{"formula": "Th2(CN2)N2", "sg": "Fmmm", "xc": "r2SCAN+rVV10", "ΔEf [eV/atom]": -1.44}
{"formula": "monoclinic In5NaSe5S3", "sg": "Cm, no. 8", "xc": "r2SCAN+rVV10", "ΔEf [eV/atom]": -0.77}
{"formula": "trigonal RhPt2Se6", "sg": "P-31m, no. 162", "xc": "r²SCAN", "ΔEf [eV/atom]": -0.47}
{"formula": "CaPb2F6", "sg": "P-3", "xc": "r²SCAN", "ΔEf [eV/atom]": -3.08}
{"formula": "tetragonal InLiCsCl5", "sg": "P4/nmm, no. 129", "xc": "r2SCAN+rVV10", "ΔEf [eV/atom]": -1.79}
{"formula": "hexagonal Ta2BaO6", "sg": "P63/mcm, no. 193", "xc": "PBE", "ΔEf [eV/atom]": -3.02}
{"formula": "Ba4CuO5", "sg": "P21/m", "xc": "r²SCAN", "ΔEf [eV/atom]": -2.37}
{"formula": "Sr2CoO2(BO3)", "sg": "P1", "xc": "r2SCAN+U", "ΔEf [eV/atom]": -2.58}
{"formula": "hexagonal CuScSi", "sg": "P63/mmc, no. 194", "xc": "r²SCAN", "ΔEf [eV/atom]": -0.66}
{"formula": "rhombohedral BiSbTe3", "sg": "R3m, no. 160", "xc": "r2SCAN+rVV10", "ΔEf [eV/atom]": -0.20}
{"formula": "tetragonal OsNCl3", "sg": "P42nm, no. 102", "xc": "rev-vdW-DF2", "ΔEf [eV/atom]": -0.29}
{"formula": "Ba2Hf3O8", "sg": "Cmmm", "xc": "r2SCANh", "ΔEf [eV/atom]": -3.68}
{"formula": "KB2F7", "sg": "Pa-3", "xc": "r²SCAN", "ΔEf [eV/atom]": -3.12}
{"formula": "orthorhombic AgMgEu", "sg": "Pnma, no. 62", "xc": "PBE", "ΔEf [eV/atom]": -0.29}
{"formula": "cubic K2S", "sg": "Fm-3m, no. 225", "xc": "PBE", "ΔEf [eV/atom]": -1.08, "expt.": "formation enthalpy = -380.6 kJ/mol (powder, 298.15 K, National Bureau of Standards selected value from evaluated thermochemical measurements)"}
{"formula": "Aurivillius-phase Nb2Bi2BaO9", "xc": "HSE06", "ΔEf [eV/atom]": -2.27}
{"formula": "triclinic Ge5B2O9Te4", "sg": "P1, no. 1", "xc": "PBE", "ΔEf [eV/atom]": -1.28}
{"formula": "cubic Tl3RbBr4", "sg": "Pm-3m, no. 221", "case": "spin polarisation off", "xc": "r2SCAN+rVV10", "ΔEf [eV/atom]": -1.19}
{"formula": "NH4ClO2", "sg": "P-421m", "xc": "r2SCAN+D4", "ΔEf [eV/atom]": -0.38}
{"formula": "Y3RhAl5", "sg": "R-3m", "xc": "r²SCAN", "ΔEf [eV/atom]": -0.70}
{"formula": "hexagonal Cs2S", "sg": "P63/mmc, no. 194", "xc": "HSE06+D3", "ΔEf [eV/atom]": -1.04, "expt.": "Cs2S (Pnma): formation enthalpy = -1.26 eV/atom (298 K)"}
{"formula": "monoclinic Fe2YNaO6", "sg": "P21, no. 4", "xc": "r2SCAN+U", "ΔEf [eV/atom]": -2.11}
{"formula": "tetragonal AlVOs2", "sg": "P4/mmm, no. 123", "xc": "r²SCAN", "ΔEf [eV/atom]": -0.52}
{"formula": "tetragonal PtK2Br6", "sg": "P4/mnc, no. 128", "xc": "PBE", "ΔEf [eV/atom]": -1.01, "expt.": "PtK2Br6 (Fm-3m): formation enthalpy = -1040 kJ/mol, or -1.198 eV/atom (single crystal, 298 K)"}
{"formula": "monoclinic NbUCsO6", "sg": "P21/c, no. 14", "xc": "r²SCAN", "ΔEf [eV/atom]": -3.03}
{"formula": "tetragonal Yb4GdO5", "sg": "I4/m, no. 87", "xc": "r²SCAN", "ΔEf [eV/atom]": -3.14}
{"formula": "orthorhombic Sn2Sr3O7", "sg": "Cmcm, no. 63", "xc": "HSE06", "ΔEf [eV/atom]": -2.37}
{"formula": "Gd3AgO5", "sg": "R3m", "xc": "r2SCAN+rVV10", "ΔEf [eV/atom]": -3.10}
{"formula": "tetragonal MnLa3N4H", "sg": "I4/mcm, no. 140", "xc": "r²SCAN", "ΔEf [eV/atom]": -1.21}
{"formula": "rhombohedral Fe6Li7O13", "sg": "R-3, no. 148", "xc": "r2SCAN+U", "ΔEf [eV/atom]": -1.87}
{"formula": "trigonal CrLiS2", "sg": "P-3m1, no. 164", "xc": "PBEsol", "ΔEf [eV/atom]": -1.03}
{"formula": "CoPa2O6", "sg": "I4/mmm", "xc": "r2SCAN+U", "ΔEf [eV/atom]": -3.34}